Simulation summary

Mg3ZnO4 [R-3m], -1% uniaxial strain along [11-20] by rigid-ion Morse (force field) → energy relative to the unstrained cell 0.789 meV/atom, uniaxial stress, positive in tension -2.707 GPa
rhombohedral GaHgTe₂ [R3̄m, rhombohedral], same cell size and shape as InGaTe₂ by revPBE+D3 → computed band gap 0.00 eV
monoclinic Ge₃Si₄ [C2/m, monoclinic] by LDA → volume 18.7 Å³ per atom
Ge2S3Se [P3m1] by rev-vdW-DF2 → density 4.310 g/cm³, mean distance to the nearest neighbour 2.459 Å, lattice constant a 3.476 Å, lattice constant c 11.80 Å, mean distance from the Ge site to its 6 nearest neighbours 2.468 Å
hexagonal CdSe₂Sn [P6̄m2, hexagonal] by MACE-MPA-0 (machine-learned potential) (remark: doubtful: it includes the strain energy of another functional's geometry) → formation energy -0.34 eV per atom
orthorhombic AsCoPPt [Pmm2, orthorhombic] by MACE-MPA-0 (machine-learned potential) → formation energy -0.26 eV per atom
cubic AsNa₄P₃Zn₄ [P4̄3m, cubic] by GGA-PBE (remark: without LO-TO splitting) → highest zone-center phonon 297 cm⁻¹
calcite-type BO₃V, spin polarization neglected by rSCAN → density of states within about 0.2 eV of the Fermi level 1.382 states/eV per atom
rhombohedral AlAs₆Ga₅ [R3, rhombohedral] by PBE+D4 (remark: doubtful: it includes the strain energy of another functional's geometry) → formation energy -0.31 eV per atom
orthorhombic InN₃ScY [Imm2, orthorhombic], under biaxial strain of -0.8% in the (001) plane by GGA-PBEsol → longest distance from Y to its first shell of neighbours 2.368 Å, strain normal to the (001) plane 0.497 %
zinc-blende BP [F4̄3m, cubic] by GGA-PBE → computed smallest direct gap 3.395 eV; vs expt.: BP (F-43m): smallest direct gap = 4.25 eV (film, photo- and electroreflectance)
orthorhombic GeO₈Si₂Sn [Immm, orthorhombic], under uniaxial strain of -2% in the [100] direction by CHGNet 0.3.0 (machine-learned potential) → energy relative to the unstrained cell 4.086 meV/atom, uniaxial stress, positive in tension -7.000 GPa
calomel (ClHg) by r2SCAN+rVV10 → elastic constant C44 9.37 GPa; vs expt.: C44 = 8.46 GPa (calomel, single crystal, 293 K)
Hf3ZrO8 [P1], +4.5% shear strain between [010] and [001] by GGA-PBEsol → energy relative to the unstrained cell 7.191 meV/atom, shear stress 4.448 GPa
tetragonal NbO₄V [I4̄m2, tetragonal], under uniaxial strain of -1.5% in the [001] direction by PET-OMat-S (machine-learned potential) → volume 12.8 Å³ per atom
Ag4Ga4SSe7 [P3m1], at 2 GPa by rev-vdW-DF2 → density 5.700 g/cm³, mean distance to the nearest neighbour 2.484 Å, mean distance from the Ag site to its first shell of neighbours 2.497 Å